MnCoPd2Cu8 (I4mm), in the unit cell of MnCoPd2Ni8 / DFT (PBEsol) / magnetic moment 0.42 μB/atom
GdSbO4 (P2/c) / DFT (PBEsol) / formation energy -2.40 eV/atom
AgPtCu2 (P2/c), -1% biaxial strain parallel to (001) / EAM (force field) / energy relative to the unstrained cell 2.071 meV/atom / mean in-plane stress, positive in tension -2.477 GPa
Sr2Zn2As3 (C2/m), -3.6% biaxial strain in the (001) plane / N12 / volume 22.1 Å³/atom [observed: unstrained Sr2Zn2As3 (C2/m): volume 23.86 Å³/atom (173 K, diffraction)]
HgCu8 (I4/mmm) / GFN1-xTB (tight binding) / elastic constant C44 11.30 GPa / Poisson's ratio (Hill average) 0.383 / longitudinal speed of sound in a polycrystal 2.578 km/s / transverse speed of sound in a polycrystal 1.122 km/s / elastic Debye temperature 153.3 K
Ta6Te3S (Amm2), at 2 GPa / vdW-DF (remark: doubtful) / density of states within about 0.2 eV of the Fermi level 0.608 states/eV per atom
Hg2Cd3Te5 (R3m), +1% biaxial strain in the (11-20) plane / Stillinger-Weber (force field) / energy relative to the unstrained cell 1.513 meV/atom / mean in-plane stress, positive in tension 0.710 GPa
Ir5Ni3 (I-4m2), under biaxial strain of -2.4% in the (001) plane, other dimensions fixed / r2SCAN meta-GGA / density of states within about 0.2 eV of the Fermi level 1.404 states/eV per atom / energy relative to the unstrained cell 34.83 meV/atom / mean in-plane stress, positive in tension -19.39 GPa
Hg3S2Te (Imm2) / PET-OMat-S (machine-learned potential) / volume 30.1 Å³/atom
PdNb2S6 (C2/m), under biaxial strain of +2.4% in the (010) plane, other dimensions fixed / vdW-DF2 / density of states within about 0.2 eV of the Fermi level 0.149 states/eV per atom / energy relative to the unstrained cell 7.461 meV/atom / mean in-plane stress, positive in tension 2.127 GPa
Pt5Zn (P4/mmm) / PET-OMAD-S (machine-learned potential) / volume 14.7 Å³/atom
RbSeO2F (P21/m) / DFT (PBEsol) / formation energy -1.61 eV/atom
Y4N2STe2 (C2/m), -0.8% uniaxial strain along [001] / PET-MAD-S 1.6 (machine-learned potential) / volume 24.1 Å³/atom
HfPdFeGa (F-43m) / HSE06 hybrid DFT (remark: not the ground state) / lowest optical phonon at the zone centre (negative if imaginary) 148.0 cm⁻¹
CaPtPdGe2 (I-4m2) / PET-OMat-S (machine-learned potential) / lowest optical phonon at the zone centre (negative if imaginary) 55.55 cm⁻¹
La2NiAl4Ge2 (I4/mmm) / BLYP / density of states within about 0.2 eV of the Fermi level 0.561 states/eV per atom
orthorhombic NiGe (Pnma), +1.2% shear strain between [100] and [001] / r2SCAN meta-GGA / density of states within about 0.2 eV of the Fermi level 0.302 states/eV per atom / energy relative to the unstrained cell 0.699 meV/atom / shear stress 1.401 GPa
Cr2FeGaN (P4/mmm) / r2SCAN meta-GGA / theoretical band gap 0.00 eV
Hf2GeSiO8 (I-4) / WC (remark: doubtful: it includes the strain energy of another functional's geometry) / formation energy -2.90 eV/atom
Pt5Zn3 (Pbam) / HSE03 / theoretical band gap 0.00 eV
Mg2RuH6 (Fm-3m), at 3 GPa / HSE06 hybrid DFT / electron effective mass 0.69 m_e
Mg5Se4Te (R3m) / PET-MAD-S 1.6 (machine-learned potential) / bulk modulus 45 GPa
TaNb2MoC4 (P1), chemically ordered, P1 / HSE06 hybrid DFT (remark: doubtful: it includes the strain energy of another functional's geometry) / formation energy -0.51 eV/atom
TiVO4 (Pmc21), on the lattice of NbVO4 / DFT (PBEsol) / longitudinal speed of sound in a polycrystal 5.917 km/s / transverse speed of sound in a polycrystal 3.555 km/s / elastic Debye temperature 513.9 K
LaIr2AsSi (I4mm) / r2SCAN meta-GGA / volume 18.0 Å³/atom
VS2 (P42/mnm) / DFT (PBEsol) / theoretical band gap 0.00 eV
Zr3Ga3Al2 (Pmmm) / HSE06 hybrid DFT / volume 18.2 Å³/atom
V3Nb3Ge2Si (P-62m), at 10 GPa / OFR2 / density of states within about 0.2 eV of the Fermi level 0.607 states/eV per atom / spin polarisation near the Fermi level -33.67 % / largest spin moment on one atom 1.067 μB
NaHg2LaP2 (P-3m1) / PET-OMAD-S (machine-learned potential) (remark: doubtful: it relaxed to a cell whose proportions differ from the given one's by over 8%) / volume 21.6 Å³/atom
MgPbSnTe3 (P3m1) / HSE06 hybrid DFT / volume 31.0 Å³/atom
Cu2NiMoO6 (R3) / EV93 / theoretical band gap 0.00 eV
Ca5Au4Ga (P4/mmm) / rSCAN (remark: doubtful: it includes the strain energy of another functional's geometry) / formation energy -0.74 eV/atom